rev-vdW-DF2 gives lead tin oxide (PbSnO₂) (Imma) a unit cell dimension a of 5.536 Å, a unit-cell edge length b of 5.592 Å, a lattice parameter c of 9.956 Å, a volumetric mass density of 7.714 g cm⁻³, a mean distance to the closest neighbouring atom of 2.257 Å and a mean interlayer distance of 4.978 Å.

PET-OMAD-S (machine-learned potential) predicts that In₄B₂AsP₅ (Cm) has a mean atomic volume of 20.3 Å^3/atom.

PBEsol predicts that a neutral vacancy on the Mo sublattice in tungsten molybdenum silicide (WMo₂Si₆) (C222) (supercell size: 36 atoms, reference: pure elements) has a defect formation energy of 3.07 eV.

MACE-MPA-0 (machine-learned potential) gives O at the N position in calcium nitride (CaN₂) (I4/mmm) (on 1 of 16 sublattice sites) a ΔE_sub of -1.86 eV.

r²SCAN+D3(BJ) gives a neutral S antisite on the Mo site (next to 6 Se) in MoSeS (P3̄m1) (supercell size: 36 atoms, reference: pure elements) a defect formation energy of 5.93 eV.

PBE gives the (110) surface of W2CoNi (Pmmm) (8.7 Å film) an electron work function of 5.08 eV.

MACE-MPA-0 (machine-learned potential) predicts that ordered CdGe₀.₅Si₀.₅O₃ (P2₁/c) has a VRH shear modulus G of 103.8 GPa, an E_VRH of 265.1 GPa, a highest phonon frequency at q = 0 for the cell used in the calculation of 723.7 cm-1, a Poisson's ratio (Voigt–Reuss–Hill average) of 0.278, a polycrystalline longitudinal elastic wave velocity vl of 6.983 km/s and a transverse elastic wave velocity in the polycrystal of 3.874 km/s.

HSEsol predicts that GeBiSbSe4 (R3m) (remark: doubtful: the step to a band edge, which was taken from another method's bands, may not hold here) has a calculated HOMO-LUMO gap of 0.191 eV.

LDA gives In (R3̄m) a DOS near EF (about ±0.4 eV) of 0.408 states/eV per atom.

rVV10 predicts that FePTe₃ (C2/m) has a mean interlayer distance of 6.305 Å.

PBEsol gives a (100)-oriented surface of CoFe intermetallic (Cmmm) (6.9 Å thick film) a γ_surf of 2.89 J/m².

r2SCAN predicts that Ni at the Ge position in ordered TiSi₀.₇₅Ge₀.₂₅ (Fmmm) (on 1 of 4 sublattice sites) has a unit cell dimension a of 7.402 Å, a unit-cell edge length b of 7.667 Å, a lattice parameter c of 8.218 Å, a ⟨dNN⟩ (dopant site, 12-fold coordination) of 2.698 Å and a relative change in volume per atom of -1.575 %.

PBEsol predicts that Te substituting for Cl (8-fold site) in Cs6OCl4 (R-3c) (1 in 16) has a calculated widest DOS gap near the Fermi level EF of 2.317 eV and a calculated HOMO-LUMO gap of 0.000 eV.

PET-MAD-S 1.6 (machine-learned potential) predicts that Pb at the Al position (site 1 of 4) in TaTiAl₈ intermetallic (P2/m) (on 1 of 32 sublattice sites) has a ΔE_sub of 1.60 eV.

PET-MAD-S 1.6 (machine-learned potential) gives the (11-20) surface of theta-TaN (P-6m2) (7.3 Å film) a γ_surf of 3.34 J/m².

WC predicts that the (110) surface of Au (Im-3m) (11.5 Å film) has a DOS near EF (about ±0.2 eV) of 0.308 states/eV per atom.

B3PW91 predicts that aluminum antimonide (AlSb) (F4̄3m) has a calculated band gap of 2.28 eV. Measurements on AlSb (F-43m) find a band gap of 1.68 eV (27 K).

PBE predicts that a (010)-oriented surface of InSn intermetallic (C2/m) (9.9 Å thick film) (remark: doubtful: it includes the strain energy of another functional's geometry) has a γ_surf of 0.35 J/m².

SevenNet-l3i5 (machine-learned potential) gives a (100)-oriented surface of GdCuAl₃ intermetallic (I4mm) (4.1 Å thick film) a γ_surf of 1.24 J/m².

PBEsol gives PbCd₅Se₅Te (Cm) an enthalpy of formation of -0.46 eV/atom.

PET-OMat-S+D3(BJ) (machine-learned potential) gives BiSbTe₃ (C2/m) a mean atomic volume of 33.0 Å^3/atom.

PET-OMAD-S (machine-learned potential) gives ordered Ga₀.₂In₀.₈Sb (Imm2) a mean atomic volume of 33.3 Å^3/atom.

PET-OMat-S+D3(BJ) (machine-learned potential) gives Al at the Ge position in ordered Ge₁.₅Si₁.₅N₄ (P6̄) (on 1 of 6 sublattice sites) a ΔE_sub of -1.46 eV.

PBE gives the (10-10) surface of wurtzite HgS (P63mc) (7.4 Å film) an electron affinity χ of 4.93 eV.

PBEsol gives ScInGeSiO7 (P1) an εs of 11.2.

PBEsol predicts that Zn₂SeO (P4̄m2) (remark: doubtful) has a DOS near EF (about ±0.4 eV) of 0.037 states/eV per atom.

r2SCAN predicts that Ag₁₀NiPdSn₄ intermetallic (Fmm2) has a mean atomic volume of 18.0 Å^3/atom.

SevenNet-l3i5 (machine-learned potential) predicts that a neutral vacancy on the Ti sublattice in ordered PbHf₀.₅Ti₀.₅O₃ (P4mm) (supercell size: 40 atoms, reference: pure elements) has a defect formation energy of 11.70 eV.

PET-OMAD-S (machine-learned potential) gives chalcopyrite CuGaSe2 (I-42d) a mean atomic volume of 21.5 Å^3/atom. Measurements on it find a volume of 21.76 Å³/atom (293 K, diffraction).

revPBE predicts that nickel palladium aluminum oxide (NiPdAl₄O₈) (F4̄3m) has a DOS near EF (about ±0.4 eV) of 0.412 states/eV per atom, a spin polarisation in the vicinity of the Fermi level of -16.74 % and a largest local magnetic moment (spin contribution) of 1.529 μB.

PBE predicts that the (11-20) surface of K4BePAs (R3m) (11.3 Å film) has an electron affinity χ of 2.13 eV.

PBEsol gives Y at the Zr position (site 1 of 3) in ordered Hf₀.₂₅Zr₀.₇₅S₂ (Pm) (on 1 of 6 sublattice sites) a ΔE_sub of 0.27 eV.